{"compound": "TaNb₂Rh", "space_group": "P4₂/mmc", "method": "r2SCAN meta-GGA", "calculated electronic band gap [eV]": 0.00}
{"compound": "ordered Cs₀.₅Li₀.₅NdS₂", "space_group": "Cmcm", "method": "r²SCAN+rVV10", "remark": "4f levels left out", "calculated electronic band gap [eV]": 2.09}
{"compound": "C₂H₄Cl₂Pt", "space_group": "P1̄", "method": "HSE06 hybrid DFT", "calculated electronic band gap [eV]": 3.66}
{"compound": "BaP₂S₆", "space_group": "C2/c", "method": "HSE06 hybrid DFT", "calculated electronic band gap [eV]": 3.08}
{"compound": "Rb₃La₃US₈", "space_group": "R3̄m", "method": "HSE06 hybrid DFT", "calculated electronic band gap [eV]": 2.62}
{"compound": "C₂H₆N₈O₃", "space_group": "P1̄", "method": "HSE06 hybrid DFT", "calculated electronic band gap [eV]": 2.96}
{"compound": "Eu₃NbN₄", "space_group": "Fmm2", "method": "HSE06 hybrid DFT", "calculated electronic band gap [eV]": 0.00}
{"compound": "BaPuO₂(TeO₃)₂", "space_group": "C2/m", "method": "HSE06 hybrid DFT", "calculated electronic band gap [eV]": 2.82}
{"compound": "PbMgNpO₆", "space_group": "P3̄1c", "method": "HSE06 hybrid DFT", "calculated electronic band gap [eV]": 2.62}
{"compound": "LaCuZnAl₂", "space_group": "Imm2", "method": "r2SCAN meta-GGA", "calculated electronic band gap [eV]": 0.00}
{"compound": "ordered Sn₀.₅Ge₀.₅I₂", "space_group": "P2/m", "method": "r²SCAN+rVV10", "calculated electronic band gap [eV]": 1.96}
{"compound": "La₆PdAu₂C", "space_group": "P2₁/c", "method": "r2SCAN meta-GGA", "calculated electronic band gap [eV]": 0.00}
{"compound": "AgCu₄F₇", "space_group": "Imm2", "method": "HSE06 hybrid DFT", "calculated electronic band gap [eV]": 1.50}
{"compound": "CePuBr₆", "space_group": "C2/m", "method": "HSE06 hybrid DFT", "calculated electronic band gap [eV]": 3.37}
{"compound": "FrEuF₃", "space_group": "Pm3̄m", "method": "HSE06 hybrid DFT", "calculated electronic band gap [eV]": 1.55}
{"compound": "RaSrPdF₆", "space_group": "Aea2", "method": "HSE06 hybrid DFT", "calculated electronic band gap [eV]": 4.03}
{"compound": "Cs₂EuI₄", "space_group": "I4/mmm", "method": "HSE06 hybrid DFT", "calculated electronic band gap [eV]": 3.01}
{"compound": "ordered Sn₀.₇₅Ge₀.₂₅Br₂", "space_group": "R3̄m", "method": "HSE06 hybrid DFT", "calculated electronic band gap [eV]": 2.67}
{"compound": "Li5AuO4", "space_group": "C2/m", "method": "HSE06 hybrid DFT", "calculated electronic band gap [eV]": 3.78}
{"compound": "CsCu₃TiS₄", "space_group": "P2₁/m", "method": "r2SCAN meta-GGA", "calculated electronic band gap [eV]": 1.71}
{"compound": "Bi₆ZnO₄(AsO₄)₄", "space_group": "P1", "method": "HSE06 hybrid DFT", "calculated electronic band gap [eV]": 4.67}
{"compound": "Sr₃Ga₂Ge₂", "space_group": "Immm", "method": "r2SCAN meta-GGA", "calculated electronic band gap [eV]": 0.00}
{"compound": "InNbCl6", "space_group": "C2/m", "method": "HSE06 hybrid DFT", "calculated electronic band gap [eV]": 2.45}
{"compound": "chromium thiobromide", "space_group": "Pmmn", "method": "HSE06 hybrid DFT", "calculated electronic band gap [eV]": 1.78, "experimental value": "optical gap 1.34 eV (295 K, exciton resonance from polarised reflectance)"}
{"compound": "Ag₆W₃O₈(TeO₃)₄", "space_group": "C2/c", "method": "HSE06 hybrid DFT", "calculated electronic band gap [eV]": 3.89}
{"compound": "Cs₂CdCr₄O₁₄·2H₂O", "space_group": "P1̄", "method": "r2SCAN meta-GGA", "calculated electronic band gap [eV]": 2.98}
{"compound": "BiCu₂GaSe₄", "space_group": "I4̄2m", "method": "HSE06 hybrid DFT", "calculated electronic band gap [eV]": 0.82}
{"compound": "ordered Rb₀.₂₅K₀.₇₅TlCl₂", "space_group": "R3̄m", "method": "HSE06 hybrid DFT", "calculated electronic band gap [eV]": 4.47}
{"compound": "CrZrSe₃", "space_group": "R3̄", "method": "HSE06 hybrid DFT", "calculated electronic band gap [eV]": 0.00}
{"compound": "BaCuCmO₂(BO₃)", "space_group": "P4bm", "method": "HSE06 hybrid DFT", "calculated electronic band gap [eV]": 2.81}
{"compound": "Rb₃CoO₂", "space_group": "Pnma", "method": "HSE06 hybrid DFT", "calculated electronic band gap [eV]": 2.75}
{"compound": "C₂₄H₂₈N₄O₄", "space_group": "P1̄", "method": "HSE06 hybrid DFT", "calculated electronic band gap [eV]": 3.75}